DFT results

At the PBEsol level, vanadium trifluoride (VF₃) [#167] shows a calculated bandgap of 0.00 eV. At the PBE level, Zr₄CAs₄ [#139] shows a calculated bandgap of 0.00 eV. According to LDA, ordered W₀.₅Mo₀.₅Se₂ [#51] has a calculated bandgap of 0.76 eV. As measured, W0.5Mo0.5Se2 (monolayer, P63/mmc) has an optical gap of 1.65 eV (monolayer, 12 K, photoluminescence). According to PBEsol, the (010) surface of YScInN3 [Imm2] (4.7 Å film) has a calculated bandgap of 1.43 eV. According to PBE, ordered Co₂Si₀.₅Ge₀.₅ [#26] has a calculated bandgap of 0.00 eV. According to HSE06@PBE, a sheet of LiOH [P4/nmm] (3 layers) has a calculated bandgap of 5.53 eV. According to r2SCAN, rock-salt YN [Fm-3m] has a calculated bandgap of 0.59 eV. In the lab, it shows a band gap of 1.5 eV. According to HSE06@PBE, the (100) surface of CsLiBr2 [P4/nmm] (7.8 Å film) has a calculated bandgap of 5.18 eV. At the HSE06@PBE level, Ca₃P₂O₈ [#166] shows a calculated bandgap of 7.54 eV. According to HSE06, a nanosheet of GeSb₂STe₃ [#160] (1-layer-thick film) has a calculated bandgap of 0.48 eV. According to PBE, the (001) face of ordered Mg₀.₆Zn₀.₄O [#71] (15.1 Å thick layer) has a calculated bandgap of 1.24 eV. At the PBEsol level, the (100) surface of Zr3Ga2 [P4/mbm] (10.9 Å film) shows a calculated bandgap of 0.00 eV.